Calculated properties

GaY [Cmcm, no. 63] / HSE06 / DOS within ~0.2 eV of EF: 0.610 states/eV per atom / Fermi velocity averaged over the Fermi surface: 3.196 10⁵ m/s
AlCaGa2Mg [I-4m2, no. 119] / HSE06 / DOS within ~0.2 eV of EF: 0.199 states/eV per atom
AlCr3 [Pm-3n, no. 223], in the Cr3Si lattice / LDA / DOS within ~0.2 eV of EF: 0.658 states/eV per atom / max. atomic spin moment ms: 0.000 Bohr magnetons
HfNbTe6Zr [P3m1, no. 156] / r2SCAN+SOC / DOS within ~0.2 eV of EF: 0.431 states/eV per atom
Sb2Ta [P4/nmm, no. 129], in the HfSb2 lattice / TPSS / DOS within ~0.2 eV of EF: 0.550 states/eV per atom
AsCuOPd [P4/nmm, no. 129] / MS-PBEl / DOS within ~0.2 eV of EF: 0.541 states/eV per atom
Ag2InTa [P2/m, no. 10] / BEEF-vdW / DOS within ~0.2 eV of EF: 0.588 states/eV per atom / Fermi velocity averaged over the Fermi surface: 3.626 10⁵ m/s
Cu3Te2 [P-3m1, no. 164], in the Ag3Te2 lattice / HISS / DOS within ~0.2 eV of EF: 0.411 states/eV per atom
Ga4NP2Sb [P3m1, no. 156], -1% uniaxial deformation along [1-100] / r²SCAN / DOS within ~0.2 eV of EF: 0.099 states/eV per atom / ΔE vs. the undeformed cell: 0.558 meV/atom / uniaxial normal stress (compression negative): -0.963 GPa
hcp Hf, +1% isotropic strain within the (10-10) plane / rMS-RPBEl / DOS within ~0.2 eV of EF: 0.783 states/eV per atom / Fermi velocity averaged over the Fermi surface: 4.054 10⁵ m/s / intraband plasma frequency ωp (isotropic average): 4.192 eV / product of resistivity and electron mean free path, averaged over directions: 13.93 10⁻¹⁶ Ω m² / ΔE vs. the undeformed cell: 3.138 meV/atom / average in-plane normal stress (+ tensile, − compressive): 2.112 GPa
NbPtSe6Ti [P3m1, no. 156] / BEEF-vdW / DOS within ~0.2 eV of EF: 0.378 states/eV per atom
Ge3OsSm [I4mm, no. 107] / r²SCAN / DOS within ~0.2 eV of EF: 0.823 states/eV per atom / spin polarization near the Fermi level: 53.59 % / max. atomic spin moment ms: 5.279 Bohr magnetons
Mo2ReSSe5 [Cm, no. 8], -1.6% isotropic strain within the (001) plane / HSE06+D3(BJ) / DOS within ~0.2 eV of EF: 0.276 states/eV per atom / ΔE vs. the undeformed cell: 5.952 meV/atom / average in-plane normal stress (+ tensile, − compressive): -3.455 GPa
AlAsGaN [P2221, no. 17], -2% isotropic strain within the (010) plane / OFR2 (remark: doubtful: the average over energy may be far from the value at the Fermi level itself, and can even change the other way) / DOS within ~0.2 eV of EF: 0.170 states/eV per atom
Ge2PbSi2 [Imm2, no. 44], in the SnGe2Si2 lattice / r²SCAN / DOS within ~0.2 eV of EF: 0.037 states/eV per atom
ScCu4Cd [F-43m], +2.4% biaxial strain in the (110) plane, other dimensions held / LDA / DOS within ~0.2 eV of EF: 0.490 states/eV per atom / ΔE vs. the undeformed cell: 15.93 meV/atom / average in-plane normal stress (+ tensile, − compressive): 7.469 GPa
PtRu [P4/mmm, no. 123], under +5.4% shear between [100] and [001] / LDA / DOS within ~0.2 eV of EF: 1.317 states/eV per atom / Fermi velocity averaged over the Fermi surface: 4.873 10⁵ m/s / ΔE vs. the undeformed cell: 30.09 meV/atom / shear stress σs: 12.49 GPa
SrGa3Si [I4mm], on the lattice of SrAl3Si / r²SCAN (remark: doubtful) / DOS within ~0.2 eV of EF: 0.257 states/eV per atom
CoGaS [Pmn21, no. 31] / r²SCAN / DOS within ~0.2 eV of EF: 0.333 states/eV per atom
Co2HfSi2 [I4/mmm, no. 139], under +1.2% shear between [100] and [001] / HISS / DOS within ~0.2 eV of EF: 0.258 states/eV per atom / ΔE vs. the undeformed cell: 0.858 meV/atom / shear stress σs: 1.796 GPa
HfS2Se2Sn [Cm, no. 8], -4.5% uniaxial deformation along [001] / LDA / DOS within ~0.2 eV of EF: 0.152 states/eV per atom
CaY2AlO [P4/mmm] / AM05 / DOS within ~0.2 eV of EF: 0.407 states/eV per atom
GeLa2Ni3 [P-6m2, no. 187] / GGA-PBEsol / DOS within ~0.2 eV of EF: 0.678 states/eV per atom / VRH shear modulus G: 28.54 GPa / Young's modulus E in the Hill approximation: 77.96 GPa / C11: 149.4 GPa / C12: 103.6 GPa / C13: 65.92 GPa
Fe4ZrSi3 [P4/mmm] / r2SCAN-L / DOS within ~0.2 eV of EF: 0.374 states/eV per atom
Cu2Sb-type AlGeMn [P4/nmm, no. 129], at a pressure of 20 GPa / TM / DOS within ~0.2 eV of EF: 0.350 states/eV per atom / spin polarization near the Fermi level: -7.56 % / max. atomic spin moment ms: 1.965 Bohr magnetons [expt.: AlGeMn (P4/nmm) at ambient pressure: ordered moment = 1.4 μB (powder, for Mn, neutron diffraction)]
MoNi3Ru3Ti [P4mm, no. 99] / LDA / DOS within ~0.2 eV of EF: 0.766 states/eV per atom
Zr4Al3 [P6/mmm] / r²SCAN / DOS within ~0.2 eV of EF: 0.505 states/eV per atom
LiScZnZr [P4mm, no. 99] / PBEsol+SOC / DOS within ~0.2 eV of EF: 1.098 states/eV per atom
A15 Cr3Si, -3.6% (110) biaxial strain, out-of-plane dimension fixed / r²SCAN / DOS within ~0.2 eV of EF: 0.587 states/eV per atom / ΔE vs. the undeformed cell: 64.62 meV/atom / average in-plane normal stress (+ tensile, − compressive): -27.94 GPa
Rh2Ga2Ge [P-3m1] / vdW-DF3-opt2 / DOS within ~0.2 eV of EF: 0.538 states/eV per atom
As3MoTaW [R3, no. 146], in the TaWMoP3 lattice / r²SCAN / DOS within ~0.2 eV of EF: 0.474 states/eV per atom
AuHfNi4 [F-43m, no. 216] / LDA / DOS within ~0.2 eV of EF: 0.609 states/eV per atom